Simulation summary

TaPtS3Se, sheet by revPBE (remark: doubtful) → work function Φ 4.8 eV
TiW intermetallic (Cmmm, No. 65), (0 1 0) face, 11.3 Å thin film by PBE → work function Φ 4.1 eV
ScHfCu₂ intermetallic (P4/mmm, No. 123), (1 1 0) face, 9.0 Å thin film by PBEsol → work function Φ 3.8 eV
delta′-NbN (P63/mmc), (11-20) surface, 7.5 Å film by vdW-DF-cx → work function Φ 3.7 eV; vs experimental value: NbN (phase not stated): work function 3.92 eV
WC-type molybdenum monophosphide, (112̄0) face, 11.2 Å thin film by PBEsol → work function Φ 4.6 eV
ZrN, (10-10) film, about 8 Å thick, with As for the outermost N by PBE → work function Φ 4.8 eV
YGaSe3 (P3m1), sheet, 1 layer by LDA (remark: doubtful) → work function Φ 6.7 eV
SrAlGeH (P3m1), (11-20) surface, 6.4 Å film by PBE → work function Φ 4.0 eV
ordered TiSi₀.₅Ge₀.₅, thin film exposing the (010) face, ~7 Å thick, indexed on the ordered crystal's axes, outermost Ge replaced by Pb by r2SCAN → work function Φ 4.2 eV
tantalum(III) nitride, thin film exposing the (101̄0) face, slab thickness of about 8 Å by PBE → work function Φ 4.3 eV
platinum nickel silicide (PtNi₂Si₆) (P3̄m1, No. 164), (112̄0) face, 3.9 Å thin film by PBE → work function Φ 4.6 eV
WGeSi (Cmcm, No. 63), (0 0 1) face, 7.0 Å thin film by PBE → work function Φ 4.3 eV
CsCl-type nickel monoaluminide, (1 1 0) face, 6.1 Å thin film by PBEsol → work function Φ 4.8 eV; vs experimental value: work function 4.8 eV (single crystal, (110) face)
titanium(II) selenide (Pnma, No. 62), (0 0 1) face, 6.3 Å thin film by LDA → work function Φ 4.2 eV
titanium molybdenum silicide (TiMoSi₄) (F222, No. 22), (1 1 0) face, 4.0 Å thin film by LDA → work function Φ 4.5 eV
tungsten molybdenum silicide (W₂MoSi₆), thin film exposing the (100) face, thickness ≈ 12 Å, indexed as {112} in the underlying tetragonal cell, Al substituted for the outermost Si by RPBE → work function Φ 4.5 eV
titanium tantalum silicide (TiTaSi₄) (Amm2, No. 38), (0 1 0) face, 7.1 Å thin film by PBE → work function Φ 4.8 eV
TiNbRu2 (P4/mmm), (110) surface, 8.6 Å film by revPBE → work function Φ 4.3 eV
CuSbPCl (P3m1, No. 156), atomically thin sheet, number of layers: 4 by PBEsol+D3 (remark: doubtful) → work function Φ 6.3 eV
L12 AuCu₃ (Pm3̄m, No. 221), (1 1 1) face, 10.7 Å thin film by r2SCAN → work function Φ 4.9 eV
PdNi₅ intermetallic (C2/m, No. 12), (1 0 0) face, 7.5 Å thin film by r2SCAN → work function Φ 4.2 eV
TaMnIrAl intermetallic (F4̄3m, No. 216), (1 1 0) face, 8.5 Å thin film by PBE (remark: doubtful) → work function Φ 4.6 eV
ScTiCN (R3m, No. 160), (112̄0) face, 9.4 Å thin film by PBE → work function Φ 3.5 eV
YTaC2 (R-3m), (11-20) surface, 9.7 Å film by LDA → work function Φ 3.5 eV